Simulation summary

formula; space group; system; method; remark; static relative permittivity; observed
Br2Cl4Fr2NaSc; I4/mmm, no. 139; on the lattice of Fr2AgScBr2Cl4; DFT-PBEsol; -; 8.0; -
KO2RbTl2; Cm, no. 8; -; r²SCAN+D3(BJ)-ATM; -; 9.4; -
BeHgS4Zn2; R3m, no. 160; +1.5% uniaxial strain along [1-100], other dimensions held; DFT-PBEsol; doubtful; 11.4; -
wurtzite BP; P63mc; -3.6% uniaxial strain along [0001]; DFT (LDA); -; 9.4; unstrained BP (phase not stated): static permittivity = 11 (zero frequency)
AsNaS2; C2/c, no. 15; -; DFT-PBEsol; doubtful; 34.9; -
CaF6LuNa; P3, no. 143; -; DFT (r2SCAN); -; 8.4; -
I6K2ScTl; R3, no. 146; -; DFT (r2SCAN); -; 9.5; -
Cu2CdTiS4; I-42m; -; DFT (r2SCAN); doubtful; 13.1; -
B8 MgTe; -; +3% biaxial strain in the (11-20) plane, other dimensions held; DFT-PBEsol; -; 24.3; unstrained MgTe (β, wurtzite, P63mc): static permittivity = 6.1
ZnSc2SeTe3; P1; -; DFT-PBEsol; -; 11.6; -
CdMg2Te4Zn; Pmm2, no. 25; +1.12% shear strain between [010] and [100]; DFT-PBEsol; -; 9.7; -
Cu2ZnCdV2O8; C2/m; -; DFT (r2SCAN); -; 16.7; -
HgNa2S3SeSi; Cm, no. 8; -; DFT-PBEsol; -; 11.2; -
GeO4Si; Cc, no. 9; +1.6% biaxial strain in the (001) plane; DFT-PBEsol; -; 4.6; -
AlHfO6Ta; P4_2nm, no. 102; on the lattice of ScHfTaO6; DFT-PBEsol; -; 47.5; -
RbNa2CuO2; I4mm; -; DFT-PBEsol; -; 9.7; -
CdAlAsSe; R3m; -; DFT-PBEsol; doubtful; 11.5; -
In2Al5As4P3; R3m; +1% biaxial strain in the (0001) plane; DFT-PBEsol; doubtful; 12.3; -
GaHfInMgO6; R3, no. 146; -; DFT (r2SCAN); -; 14.4; -
CsLiO4S; F-43m, no. 216; -; DFT (r2SCAN); -; 5.4; -
AlBi2O6Sc; R3, no. 146; -; DFT-PBEsol; -; 46.2; -
OSb2Sr4; I4mm, no. 107; -1.2% biaxial strain in the (001) plane; DFT-PBEsol; doubtful; 20.3; -
S3Se3Sr2; P1, no. 1; -; DFT-PBEsol; doubtful; 13.1; -
F6SrZr; Cmme, no. 67; on the lattice of BaZrF6; DFT-PBEsol; -; 16.7; -
wolframite-type MgMoO4; -; -3.6% biaxial strain in the (001) plane; DFT (r2SCAN); -; 15.6; unstrained MgMoO4 (C2/m): static permittivity = 7 (polycrystal, microwave measurement)
Y2TaNbO8; P2; -; DFT-PBEsol; -; 16.8; -
Ba3HfO9Sn2; P-3m1, no. 164; -; DFT-PBEsol; -; 24.8; -
LuNaO2; P6_3/mmc, no. 194; at 6 GPa; DFT-PBEsol; -; 13.0; -
Cs2F4KRb; P2/m, no. 10; -; DFT (r2SCAN); -; 7.5; -
CaMgRa2Se4; P2/m, no. 10; -; r²SCAN+D3(BJ); -; 17.0; -
AlCsH4; F-43m, no. 216; -; DFT (r2SCAN); -; 5.5; -
ORb6Te2; P-3m1, no. 164; -; r²SCAN+D3(BJ)-ATM; -; 8.3; -